Na6HgSn2 (C2/m) / BLYP / DOS within ~0.2 eV of E_F: 0.135 states/eV per atom
Ti2S3Te (P3m1) / vdW-DF3-opt2 / calculated energy gap: 0.00 eV
PbCd3Te4 (R3m), lattice fixed to that of PbZn3Te4 / r2SCAN / m_h* (harmonic average over directions): 0.430 m0
RaPdCl6 (R-3m) / r2SCAN / m_h* (harmonic average over directions): 1.587 m0 / G_VRH: 11.56 GPa / Hill Young's modulus E_H: 30.20 GPa / elastic modulus C11: 32.73 GPa / elastic modulus C12: 17.44 GPa
AgAuGa2S8 (P-1) / MACE-MPA-0 (machine-learned potential) / G_VRH: 17.25 GPa / Hill Young's modulus E_H: 43.37 GPa / ν_VRH: 0.257 / polycrystalline P-wave velocity: 3.319 km s⁻¹ / aggregate shear-wave velocity V_S: 1.898 km s⁻¹ / θ_D from the mean sound velocity: 230.3 K
UCuBi2 (P4/nmm) / HSE06 (remark: not the ground state) / net spin moment: 0.63 μ_B/atom
CsCl-type RhAl, under biaxial strain of +0.75% in the (001) plane / mBEEF / DOS within ~0.2 eV of E_F: 0.267 states/eV per atom / average v_F: 5.526 10⁵ m/s / energy relative to the unstrained structure: 1.484 meV per atom / average in-plane stress (tensile positive): 2.952 GPa
Mg3CdS4 (P-43m) / TASK / median photon energy hν for optical transitions: 8.980 eV
SrRu2Ga2 (I4/mmm) / TM / DOS within ~0.2 eV of E_F: 1.016 states/eV per atom
C5H4N2O2 (P21/m), at 3 GPa / rVV10 (remark: doubtful) / m_e*: 2.88 m0
In2GaAl5N8 (Cm) / r2SCAN (remark: without LO-TO splitting) / maximum zone-center phonon frequency (no LO-TO splitting): 811 cm^-1
orthorhombic LaTaO4, +3% uniaxial strain parallel to [100] / SevenNet-0+D3(BJ) (machine-learned potential) / volume: 13.9 Å^3/atom [measured: unstrained LaTaO4 (Cmc21): volume = 13.61 Å³/atom (diffraction)]
TaIr7 (Fm-3m) / PET-OMat-S (machine-learned potential) / bulk modulus B_0: 317 GPa
BaIrPtO6 (P312), under biaxial strain of +1% in the (0001) plane / PBEsol / DOS within ~0.2 eV of E_F: 0.718 states/eV per atom / spin polarisation near the Fermi level: 10.16 % / maximum local spin moment: 0.647 Bohr magnetons
NbMnRuGa (F-43m), under biaxial strain of -3% in the (001) plane / TM / net spin moment: 0.23 μ_B/atom
Ag4Cd5Al (P4/mmm) / MACE-MPA-0 (machine-learned potential) / elastic modulus C44: 8.67 GPa / ν_VRH: 0.411 / polycrystalline P-wave velocity: 2.941 km s⁻¹ / aggregate shear-wave velocity V_S: 1.143 km s⁻¹ / θ_D from the mean sound velocity: 143.0 K
Cs3Nb2S11 (C2/c) / PET-OMAD-S (machine-learned potential) / bulk modulus B_0: 10 GPa
CuCaAlSe3 (Cm) / SG4 / ΔE_f: -0.88 eV/atom
BaHfAs2O8 (P-3m1) / HSE06 / m_e*: 0.48 m0
CoPtNi2 (P4/mmm) / PET-OMat-S (machine-learned potential) / ΔE_f: -0.06 eV/atom
TiZrSe2Te2 (C2/m) / PBEsol+DMFT / long-time d-shell moment in the paramagnet (maximum over sites): 0.101 Bohr magnetons / maximum equal-time d-shell moment: 1.510 Bohr magnetons / quasiparticle mass enhancement factor m*/m_b: 1.094
Ga4AlAs2Sb3 (Imm2) / PBEsol (remark: without LO-TO splitting) / maximum zone-center phonon frequency (no LO-TO splitting): 338 cm^-1
CoN (Fm-3m) / PBEsol / DOS within ~0.2 eV of E_F: 1.445 states/eV per atom / average v_F: 2.013 10⁵ m/s / spin polarisation near the Fermi level: -37.37 % / maximum local spin moment: 0.198 Bohr magnetons / E − E_ZB: 356.8 meV per atom
Cd2Zn4STe2Se3 (Cm), under biaxial strain of -3% in the (001) plane / r2SCAN / volume: 25.1 Å^3/atom